When PdNi2InSb in P3m1 is calculated with AM05, the density of states within about 0.2 eV of the Fermi level is 0.531 states/eV per atom. When TiNbAl in P63/mmc is calculated with PBEsol+SOC, the computed band gap is 0.00 eV. When ZnIn2Te4 in P-42m is calculated with GGA-PBEsol (remark: doubtful), the mean electronic relative permittivity is 10.81 and the long-wavelength refractive index (mean over directions) is 3.288. When tetradymite-type Sb2SeTe2 (pressurized to 3 GPa) is calculated with PBEsol+D3(BJ)-ATM (remark: without LO-TO splitting), the highest zone-center phonon frequency is 188 cm⁻¹. In experiments on Sb2SeTe2 (rhombohedral tetradymite-type, R-3m) at ambient pressure, the highest zone-centre phonon is 168 cm⁻¹ (300 K, polarised micro-Raman). We ran r²SCAN on Heusler HfPd2Sn in Fm-3m (in the TiPd2Sn lattice) and found that its density of states within about 0.2 eV of the Fermi level is 0.359 states/eV per atom and its mean Fermi velocity is 5.860 10⁵ m/s. When CsRbLa2O4 in P-6m2 (+1.5% biaxial strain in the (0001) plane) is calculated with r²SCAN, the static dielectric constant is 21.1. We ran r²SCAN on BeZnS2 in P-4m2 (-1.5% biaxial strain in the (001) plane) and found that its energy relative to the unstrained cell is 3.210 meV/atom and its mean in-plane stress, positive in tension is -2.034 GPa. When β-Ga2Se3 in Cc (+3% biaxial strain in the (010) plane) is calculated with mTASK, the computed smallest direct gap is 2.366 eV. Experiment gives unstrained Ga2Se3 (β, Cc) a band gap of 1.98 eV (300 K, electrical). When ordered Sc2Zr0.5Ti0.5In3 in I4/mmm is calculated with PET-OMat-S (machine-learned potential), the shear modulus (Hill average) is 40.44 GPa, the Young's modulus (Hill average) is 102.0 GPa, the elastic constant C11 is 109.4 GPa, the elastic constant C12 is 42.06 GPa, the elastic constant C13 is 55.40 GPa and the elastic constant C33 is 116.3 GPa. We ran GGA-PBEsol on MgZn5O6 in P-3m1 (+0.5% uniaxial strain along [0001]) and found that its volume is 9.7 Å³ per atom. When BaRh2AsP in I4mm is calculated with r²SCAN, the resistivity from phonons at 300 K (in the basal plane) is 37.51 μΩ cm, the resistivity from phonons at 300 K (along c) is 48.66 μΩ cm, the electron-phonon coupling constant λ is 0.534 and the electrons' mean free path at 300 K is 4.004 nm. We ran GGA-PBEsol on Ba2YAsO6 in Fm-3m (remark: doubtful) and found that its hole mass (harmonic mean over directions) is 1.357 m_e.